Simulation summary

At the DFT-PBEsol level, a neutral missing Ga atom in zinc-blende gallium monoarsenide (F-43m, No. 216) (32-atom cell) (remark: doubtful: the moment doesn't fit the electron count, so bands are partly filled on this k-mesh) shows a computed largest eigenvalue gap in the neighborhood of the Fermi level of 0.291 eV and a computed energy gap between occupied and unoccupied states of 0.000 eV. When undoped GaAs (zincblende, F-43m) is measured, the band gap is 1.42 eV (297 K, earlier measurement quoted from literature). At the DFT-PBEsol level, a (11-20)-oriented surface of EuGe2-type barium silicide (10.1 Å film) shows an avg. NN distance r<sub>NN</sub> of 2.716 Å, a separation of the film's two opposite outermost atomic planes of 8.727 Å and a minimum atomic pair distance r<sub>min</sub> of 2.354 Å. At the DFT-PBE level, a (1 0 0)-oriented surface of PtNiGe<sub>2</sub> (Pmn2<sub>1</sub>, No. 31) (7.2 Å film) (remark: doubtful: it includes the strain energy of another functional's geometry) shows a surface energy γ of 1.21 J m⁻². At the DFT (LDA) level, a (1 1 0)-oriented surface of zinc-blende indium monophosphide (F-43m, No. 216) (6.3 Å film) shows an electron affinity χ of 4.80 eV. Measurements on it find an electron affinity of 4.4 eV ((110) face, derived from the photoelectric threshold). According to DFT-PBEsol, K2AgInCl6 (Fm-3m) has a mass per unit volume of 3.155 g/cc, an avg. NN distance r<sub>NN</sub> of 2.748 Å, a length of lattice vector a of 10.26 Å and a mean nearest-neighbour (NN) distance of potassium for a coordination number of 12 of 3.629 Å. At the DFT-r2SCAN level, spinel Y<sub>2</sub>CdSe<sub>4</sub> (remark: doubtful: it includes the strain energy of another functional's geometry) shows an enthalpy of formation of -1.79 eV/atom. According to DFT-r2SCAN, a neutral O vacancy (next to 3 Ga and 1 Mg) in inverse spinel MgGa2O4 (Imma) (28-atom cell) has a mean radial displacement of the defect's first coordination shell (positive outward) of -0.030 Å and a greatest distance moved by any host atom of 0.252 Å. At the DFT-PBE level, C at the N position (site 1 of 4) in ordered Ga<sub>0.75</sub>Al<sub>0.25</sub>N (Pm, No. 6) (12.5% C) shows a length of lattice vector a of 5.243 Å, a unit cell dimension b of 3.214 Å, a c lattice constant of 5.549 Å, a mean dopant-site bond length (CN = 4) of 1.979 Å and an atomic volume change ΔΩ/Ω<sub>0</sub> of 1.849 %.